We ran HSE06+D3 on ordered GaTe0.5Se0.5 (space group P-6m2) (+1.2% uniaxial deformation along [11-20]) and found that its lowest optical-branch frequency at the BZ center (negative for an imaginary mode) is 14.02 cm⁻¹.

When Nb2Ti2CN3 (space group Amm2) is calculated with MACE-MPA-0 (machine-learned potential), the lowest optical-branch frequency at the BZ center (negative for an imaginary mode) is 152.2 cm⁻¹.

We ran SCAN+rVV10 on the platinum aluminum silicide PtAl4Si (space group P4/mmm) and found that its V/N is 17.1 Å3/atom.

We ran HSE06 on Ca2InSbO6 (space group C2/m) (+1.6% biaxial strain in the (100) plane, other dimensions held) and found that its theoretical VBM–CBM gap is 3.58 eV. Measurements on unstrained Ca2InSbO6 (P21/c) find a band gap of 4.5 eV (powder, diffuse reflectance).

We ran HSE03 on BaTeSe2 (space group P4mm) (+2% (001) biaxial strain, out-of-plane dimension fixed) and found that its theoretical VBM–CBM gap is 0.00 eV.

When Cu6InSn intermetallic (space group Fm-3m) is calculated with PET-OMat-S (machine-learned potential), the bulk modulus B is 105 GPa.

When WRb2OCl5 (space group I4mm) (+0.75% uniaxial deformation along [001]) is calculated with r2SCAN, the DOS within ~0.2 eV of EF is 0.443 states/eV per atom, the strain energy is 0.051 meV/atom and the applied uniaxial stress (σ > 0 for tension) is 0.121 GPa.

When CsKSe (space group F-43m) is calculated with PBEsol (remark: doubtful), the directionally averaged hole effective mass (harmonic mean) is 2.079 m_e.

We ran WC on Hf2Zr3N4 (space group P-3m1) (remark: doubtful: it includes the strain energy of another functional's geometry) and found that its formation enthalpy is -1.74 eV atom⁻¹.

We ran HSE06 on the scandium niobium oxide ScNbO4 (space group F-43m) (remark: doubtful) and found that its directionally averaged hole effective mass (harmonic mean) is 1.840 m_e.

When ZnHg3SSeTe2 (space group Cm) is calculated with MS2, the theoretical VBM–CBM gap is 0.00 eV.

We ran SG4 on YP5 (space group P21/m) and found that its V/N is 19.2 Å3/atom.

We ran r2SCAN+SOC on Rb2AgBi (space group Cmcm) and found that its directionally averaged hole effective mass (harmonic mean) is 0.886 m_e.

We ran PBEsol on PtSnS2Se2 (space group Imm2) (remark: without LO-TO splitting) and found that its highest phonon wavenumber at q = 0 (without LO–TO splitting) is 318 cm⁻¹.

When ZnBe2HgS2Se2 (space group Cmm2) is calculated with MACE-MPA-0 (machine-learned potential), the isotropic aggregate VS is 2.474 km/s and the Debye temperature (elastic) is 301.6 K.

We ran LDA on the silver iron tin sulfide Ag2FeSnS4 (space group Fmm2) and found that its theoretical VBM–CBM gap is 0.00 eV.